DFT results

MoPt2Ni2 [C2/m, no. 12] | SevenNet-0 (machine-learned potential) (remark: doubtful: it relaxed to a cell whose proportions differ from the given one's by over 8%) | bulk modulus: 232 GPa
Cd3Al3Bi3SeS2 [Cm, no. 8] | hybrid DFT (HSE06) | theoretical band gap: 0.25 eV
Cr3Si-type Nb3Rh, -0.75% (001) biaxial strain | DFT (r2SCAN) (remark: without LO-TO splitting) | highest zone-center phonon: 303 cm⁻¹
HgGaAlSeTe3 [P1, no. 1] | mBEEF | theoretical band gap: 1.44 eV
AgMnAlTe3 [Cm] | PBEsol+SOC (remark: not the ground state; doubtful: the gap is so narrow that the bands may be inverted) | hole mass (harmonic mean over directions): 0.192 m_e
B2 CoFe, -1% (111) biaxial strain | DFT (r2SCAN) (remark: without LO-TO splitting) | highest zone-center phonon: 291 cm⁻¹
Mg7Sn [Fm-3m, no. 225] | DFT-LDA | theoretical band gap: 0.00 eV
In4GaAsP4 [Imm2, no. 44] | hybrid DFT (HSE06) | theoretical smallest direct gap: 1.214 eV | hole mass (harmonic mean over directions): 0.172 m_e
CoPdNi2 [R3m, no. 160], +2.4% (0001) biaxial strain | DFT (r2SCAN) (remark: without LO-TO splitting) | highest zone-center phonon: 291 cm⁻¹
NbRuSi2 [P4/nmm] | optB86b-vdW (remark: doubtful: it includes the strain energy of another functional's geometry) | formation energy: -0.36 eV per atom
Fe2Co3Ni [P4mm, no. 99] | SevenNet-0 (machine-learned potential) | formation energy: 0.03 eV per atom
MgCaZn3Se5 [Imm2, no. 44] | DFT (PBEsol) | electron effective mass: 0.15 electron masses
InGa2AlAs4 [I-42m] | DFT (PBEsol) (remark: without LO-TO splitting) | highest zone-center phonon: 363 cm⁻¹
Cr3MnIn2 [P4mm, no. 99] | DFT (PBEsol) (remark: doubtful) | bulk modulus: 102 GPa
HgZn3S2Se2 [Amm2, no. 38] | DFT (PBEsol) | transverse speed of sound in a polycrystal: 2.089 km/s | elastic Debye temperature: 248.2 K
SnTiSi2O7 [C2] | SevenNet-0 (machine-learned potential) | shear modulus (Hill average): 57.58 GPa | Young's modulus (Hill average): 150.2 GPa | Poisson's ratio (Hill average): 0.304 | longitudinal speed of sound in a polycrystal: 7.034 km/s | transverse speed of sound in a polycrystal: 3.731 km/s | elastic Debye temperature: 539.0 K
CaHfCu2 [P4/mmm, no. 123] | PET-OMat-S (machine-learned potential) | shear modulus (Hill average): 31.74 GPa | Young's modulus (Hill average): 82.11 GPa | elastic constant C11: 99.20 GPa | elastic constant C12: 56.51 GPa | elastic constant C13: 40.85 GPa | elastic constant C33: 122.1 GPa
Ir6Cu3Mg2Zn [Cmm2] | PET-OMAD-S (machine-learned potential) | shear modulus (Hill average): 104.7 GPa | Young's modulus (Hill average): 261.8 GPa | highest zone-centre vibration of the computed cell: 331.4 cm⁻¹ | energy of mixing from Ir2CuZn and Ir2CuMg in the P4mm structure: -9.840 meV/atom | Poisson's ratio (Hill average): 0.250 | longitudinal speed of sound in a polycrystal: 4.646 km/s
chalcostibite copper antimony disulfide [Pnma, no. 62], +1.2% (100) biaxial strain | N12-SX | theoretical band gap: 1.50 eV; vs measured: CuSbS2 (Pnma): band gap 1.5 eV (direct, p-type)
VPt [Pm-3m, no. 221] | hybrid DFT (HSE06) | volume: 15.4 Å³ per atom; vs measured: VPt (P4/mmm): volume 14.08 Å³/atom (diffraction)
PbMg2ZnSeTe3 [Amm2, no. 38] | vdW-DF3-opt1 (remark: doubtful: it includes the strain energy of another functional's geometry) | formation energy: -0.60 eV per atom
HfNb2AlC4 [Pmmm, no. 47] | LAK | volume: 11.3 Å³ per atom
LiIn2SbTe2 [I-4m2, no. 119] | rev-vdW-DF2 | formation energy: -0.48 eV per atom
La2AsTe [R-3m, no. 166] | hybrid DFT (HSE06) | formation energy: -1.89 eV per atom
Zn2SeTe [R3m, no. 160], +2% (0001) biaxial strain | PBEsol on HSE06 bands+SOC | electron mobility at 300 K (mean over directions): 672.1 cm²/(V s) | electron mobility at 300 K (in the strained plane, on average): 652.1 cm²/(V s) | electron mobility at 300 K (normal to the strained plane): 712.2 cm²/(V s) | hole mobility at 300 K (mean over directions): 135.8 cm²/(V s) | hole mobility at 300 K (in the strained plane, on average): 181.9 cm²/(V s) | hole mobility at 300 K (normal to the strained plane): 43.71 cm²/(V s)
HgZn3S3Te [P3m1, no. 156] | GW (G0W0@HSE06) | theoretical band gap: 1.08 eV
Au2LiZn4 [R-3m] | PET-MAD-S 1.6 (machine-learned potential) | elastic constant C44: 3.38 GPa | Poisson's ratio (Hill average): 0.412 | longitudinal speed of sound in a polycrystal: 2.861 km/s | transverse speed of sound in a polycrystal: 1.104 km/s | elastic Debye temperature: 147.6 K
K2HfH6 [P-62m, no. 189], under biaxial strain of +1.5% in the (0001) plane, other dimensions fixed | N12-SX | theoretical band gap: 4.99 eV
Ni2SnGe3 [Pn-3m, no. 224] | DFT (PBEsol) | formation energy: -0.19 eV per atom
AlP [P42/mnm] | DFT (PBEsol) | lowest optical phonon at the zone centre (negative if imaginary): 40.84 cm⁻¹ | mean lattice thermal conductivity at 300 K: 37.80 W/(m K) | lattice thermal conductivity across the c axis at 300 K: 32.79 W/(m K) | lattice thermal conductivity along the c axis at 300 K: 47.83 W/(m K) | mean lattice thermal conductivity at 300 K with a single isotope of each element: 37.80 W/(m K); vs measured: AlP (cubic, F-43m): thermal conductivity 92 W/(m K); AlP (zincblende, F-43m): thermal conductivity 0.9 W/(cm K)
Sc2LuAlO6 [R-3, no. 148] | DFT (PBEsol) | electron effective mass: 1.76 electron masses
Sn5SSe2Te2 [I4mm] | r2SCAN+SOC | formation energy: -0.31 eV per atom